We ran BEEF-vdW on Cu₉GeIn₂ (space group P4/mmm) (+1% biaxial strain parallel to (110)) and found that its density of states within about 0.4 eV of the Fermi level is 0.330 states/eV per atom, its energy relative to the unstrained cell is 1.513 meV/atom and its mean in-plane stress, positive in tension is 1.710 GPa. We ran DFT (r2SCAN) on S₆Sc₅ (space group C2/m) and found that its lattice constant a is 6.371 Å, its lattice constant b is 11.02 Å, its lattice constant c is 6.357 Å, its density is 3.294 g/cm³, its mean distance to the nearest neighbour is 2.586 Å and its β of the conventional cell is 109.5 °. We ran LAK on FeGe₄La₂Pd (space group Amm2) (ISPIN = 1) (remark: doubtful: it includes the strain energy of another functional's geometry) and found that its energy relative to the ferromagnetic start is 679.0 meV per Fe atom. When HgS₃SeZn₃ (space group Amm2) is calculated with HSE12s, the theoretical band gap is 2.2 eV. When LiO₄ScZn₂ (space group Ama2) is calculated with AM05 (remark: doubtful: it includes the strain energy of another functional's geometry), the formation energy is -2.2 eV/atom. We ran SevenNet-0 (machine-learned potential) on In2Rh (space group I4/mcm) and found that its formation energy is -0.4 eV/atom. We ran SCAN on O₄Ru (space group C2/c) (under an applied pressure of 1 GPa) and found that its mean electron effective mass is 2.37 m_e. We ran DFT (r2SCAN) on Sc2VAsO8 (space group I-4) (+1% uniaxial strain along [001]) and found that its theoretical smallest direct gap is 2.985 eV. We ran DFT (PBEsol) on O₃W (space group P4̄2₁m) and found that its volume is 14 Å³/atom. When O3W (P21/c) is measured, the volume is 13.24 Å³/atom (diffraction). When HfSe₈Ti₃ (space group C2/m) (+0.75% biaxial strain parallel to (001)) is calculated with DFT (r2SCAN), the energy relative to the unstrained cell is 0.604 meV/atom and the mean in-plane stress, positive in tension is 0.728 GPa. We ran PET-OMat-S (machine-learned potential) on HfTa₂Zn₃ (space group P4/mmm) and found that its volume is 17 Å³/atom. When Ba₂Br₆Sr (space group P6̄2m) is calculated with DD-RSH-CAM, the theoretical smallest direct gap is 5.886 eV.